Calculated properties

HSE06 hybrid DFT gives GeSiS4 (P21/c) a calculated min. direct gap of 3.44 eV and a calculated energy gap including spin-orbit interaction of 3.44 eV.
r2SCAN meta-GGA gives Ba2CoWO6 (Fm-3m) a calculated min. direct gap of 1.43 eV.
r2SCANh gives CdAlSbSe (R3m) a calculated min. direct gap of 1.38 eV, a theoretical density of 4.90 g/cm^3 and an energy relative to competing phases of -29 meV per atom.
r2SCAN meta-GGA predicts that double perovskite La2NiOsO6 has a calculated min. direct gap of 0.55 eV.
HSE06 hybrid DFT gives Cs2NaAlP2 (Ibam) a calculated min. direct gap of 2.51 eV and a calculated energy gap including spin-orbit interaction of 2.25 eV.
HSE06 hybrid DFT gives calcium tetraborate (CaB4O7) (Pmn21) a calculated min. direct gap of 8.93 eV.
HSE06 hybrid DFT gives orthorhombic polyethylene (polymethylene) a calculated min. direct gap of 7.96 eV.
HSE06 hybrid DFT gives Cu2InAlS4 (I-4) a calculated min. direct gap of 2.11 eV, a calculated energy gap including spin-orbit interaction of 2.10 eV, a theoretical density of 4.11 g/cm^3 and an energy relative to competing phases of 3 meV per atom.
HSE06+D3 gives CrMo7F48 (Immm) a calculated min. direct gap of 3.87 eV, a theoretical density of 2.75 g/cm^3 and an energy relative to competing phases of 29 meV per atom.
Measurements on Ag3AuTe2 (I4132) find a band gap of 0.58 eV (cubic petzite, powder, 300 K, UV-Vis-NIR diffuse reflectance). HSE06 hybrid DFT gives Ag3AuTe2 (I4132) a calculated min. direct gap of 0.59 eV and a calculated energy gap including spin-orbit interaction of 0.44 eV.
HSE06 hybrid DFT gives AlTi2O5 (Cmcm) a calculated min. direct gap of 0.52 eV.
In the lab, BiInS3 (Pnma) shows a band gap of 1.3 eV (film, 500 nm, optical absorption). HSE06 hybrid DFT predicts that BiInS3 (P21/m) has a calculated min. direct gap of 2.15 eV and a calculated energy gap including spin-orbit interaction of 1.39 eV.
Experiment gives Ba2ZnS3 (Pnma) a band gap of 3.18 eV (powder, optical absorption spectrum) and a density of 4.5 g/cm³ (orthorhombic, experimental). HSE06 hybrid DFT predicts that Ba2ZnS3 (Pnma) has a calculated min. direct gap of 2.95 eV, a theoretical density of 4.49 g/cm^3 and an energy relative to competing phases of -7 meV per atom.
HSE06 hybrid DFT gives Li6Er(BO3)3 (P21/c) (remark: 4f levels left out) a calculated min. direct gap of 6.61 eV.
HSE06 hybrid DFT gives Cd3Zn2TeSe4 (C2) a calculated min. direct gap of 1.69 eV.
HSE06 hybrid DFT gives CaPb3Te4 (Cmmm) a calculated min. direct gap of 1.39 eV and a calculated energy gap including spin-orbit interaction of 0.34 eV.